Simulation summary

NaOH·H2O [P21/c, #14] by r²SCAN+rVV10 -> bulk modulus 26 GPa
Pd5B2 [C2/c, #15], (100)-oriented surface by RPBE -> ΔE_C (RPBE) 3.10 eV, CH3 adsorption energy (RPBE) 0.68 eV, difference in adsorption energy (C minus CH3) calculated with the RPBE functional 2.42 eV
Co3Ir3Al2 [P4/mmm, #123], (103)-oriented surface by DFT-r2SCAN -> work function φ 4.85 eV
SrPbF4 [P4/mmm] by G₀W₀@r²SCAN (with r²SCAN's spin-orbit coupling added) -> calculated direct QP gap (G₀W₀+SOC) 7.62 eV, calculated E_g,dir − E_g (G0W0+SOC) 0.83 eV
RaSi3O7 [P21, #4] by DFT-HSE06 -> calculated E_g^dir 6.39 eV, calculated band-gap energy (incl. SOC) 6.31 eV, crystallographic density D_x 4.05 g/cm³, energy above the convex hull of competing phases 20 meV atom⁻¹
Ba7Bi8TeCl40 [P2, #3], spin-unpolarized by HSEsol -> mean atomic volume 34.4 Å³ per atom
o-SiP by r²SCAN+rVV10 -> crystallographic density D_x 2.37 g/cm³, energy above the convex hull of competing phases -42 meV atom⁻¹, crystal binding energy relative to isolated atoms 4.36 eV/atom [measured: density 2.4 g/cm³ (powder)]
Mg7Sn8GeF48 [R-3, #148] by DFT-r2SCAN -> formation energy -3.08 eV/atom
Hf7Ta2C4N5 [Fm-3m, #225] by DFT-r2SCAN -> total magnetic moment per atom 0.00 Bohr magnetons per atom
AgCd2AlTe4 [I-4, #82] by the study of doping limits (r²SCAN, against HSE06's band edges) -> p-type doping limit relative to the valence band maximum 0.34 eV, n-type doping limit below the conduction band minimum 0.43 eV
BiB3O6 [Pca21, #29] by DFT-r2SCAN -> r2SCAN-calculated ε_inf 4.15 [measured: BiB3O6 (monoclinic, C2): electronic permittivity 2.9 (single crystal, along b, 300 K, polarized IR reflectivity)]
AcZrO2N [Pc, #7] by DD-RSH-CAM with spin-orbit coupling -> calculated DD-RSH-CAM E_g(min. direct) − E_g(fundamental) 0.03 eV
La3Al2CrO9 [C2, #5] by DFT-r2SCAN -> total magnetic moment per atom 0.00 Bohr magnetons per atom
HgZnSnGeP4 [I-4, #82] by r²SCAN+rVV10 -> formation energy -0.14 eV/atom
(NH4)6Tl3Mg8RuF27 [P1, #1], (110)-oriented surface by DFT-r2SCAN (remark: may be polar) -> surface energy σ 0.75 J/m2
LiSiSe2 [P2/c, #13] by r²SCAN+rVV10 -> total magnetic moment per atom 0.00 Bohr magnetons per atom
LiBaGa3N4 [P42/m] by an estimate of Ce³⁺'s light (r²SCAN+U ΔSCF and a learned potential's force constants) -> estimated ΔE_Stokes(Ce³⁺) 0.10 eV, estimated FWHM of each of the two Ce³⁺ emission bands at 300 K 132 meV
Ti2IrAg2 [I4/mmm, #139] by DFT-r2SCAN -> crystallographic density D_x 10.25 g/cm³, energy above the convex hull of competing phases 101 meV atom⁻¹, crystal binding energy relative to isolated atoms 4.81 eV/atom, density of states at the Fermi energy 0.69 per eV per atom
Cu2ZnGeO4 [P2/c, #13], (12-3)-oriented surface by DFT-r2SCAN -> surface energy σ 1.05 J/m2
FeSbO4 [I41md, #109] by DFT-HSE06 -> formation energy -1.55 eV/atom
HgCdSi2As4 [P2221, #17] by DFT-r2SCAN -> E_b (hydrogenic donor) 2.2 meV, orbit radius of a donor electron in the hydrogenic model 187.8 angstrom, static relative permittivity ε_r screening a point charge 17.7
full-Heusler Ir2MnAl, (110)-oriented surface by DFT-r2SCAN -> surface energy σ 2.25 J/m2
NiAs-type PtSb [P63/mmc], slab: large by DFT-r2SCAN (remark: +0.55 eV on another face) -> r²SCAN adsorption energy difference ΔE_H − ΔE_CO 0.83 eV
ZnMn3Al8O16 [P-4m2, #115], (110)-oriented surface by r²SCAN+U -> ionisation energy 4.99 eV